Mo3 S1 Se5 [Cm, monoclinic] by HSE06+D3(BJ) -> calculated VBM–CBM gap 1.4 eV
dimercury difluoride (HgF) [P6_3mc, hexagonal] by rev-vdW-DF2 -> calculated VBM–CBM gap 0.0 eV
sodium octafluorotantalate (Na3TaF8) [C2/c, monoclinic] by LMBJ -> calculated VBM–CBM gap 7.9 eV
F8 Nb1 Sc1 [Amm2, orthorhombic] by evGW0@r2SCAN -> calculated VBM–CBM gap 8.8 eV
beta-GaSe [P63/mmc], -1% uniaxial strain along [11-20] by DFT-LDA -> calculated VBM–CBM gap 0.9 eV [observed: unstrained GaSe (P63/mmc): band gap = 2.0 eV]
Ag1 Ti2 [I4/mmm, tetragonal], uniaxial strain ε = +1.5% along [100] by r2SCAN meta-GGA -> calculated VBM–CBM gap 0.0 eV
Cs2RbAsF6 [Fm-3m] by DFT (PBEsol) -> calculated VBM–CBM gap 4.4 eV
Ca4 Mg1 Se6 Sr1 [C2/m, monoclinic] by WC+SOC -> calculated VBM–CBM gap 2.0 eV
Sc4C3 [I-43d], -2.4% biaxial strain in the (110) plane by r2SCAN-L -> calculated VBM–CBM gap 0.4 eV
Ti8 W1 [I4/mmm, tetragonal] by HSE06 hybrid DFT -> calculated VBM–CBM gap 0.0 eV
Ba2Ag2TiSe4S [Cm], on the lattice of Ba2Ag2ZrSe4S by optB88-vdW -> calculated VBM–CBM gap 0.0 eV
Fe1 P1 Se1 [P2_1/c, monoclinic], uniaxial strain ε = +0.75% along [001] by vdW-DF-cx -> calculated VBM–CBM gap 0.3 eV
Cu1 Ir4 Ni1 W2 [P4/nmm, tetragonal] by HSE06 hybrid DFT -> calculated VBM–CBM gap 0.0 eV
BaAgN [C2/c], -1.2% uniaxial strain along [010] by PBE0 -> calculated VBM–CBM gap 1.8 eV
Co1 F4 Pb1 [C2/m, monoclinic] by HSE06 hybrid DFT -> calculated VBM–CBM gap 4.5 eV
Ag2 F14 Hf2 Zn1 [C2/m, monoclinic], at a pressure of 5 GPa by HSE06 hybrid DFT -> calculated VBM–CBM gap 1.0 eV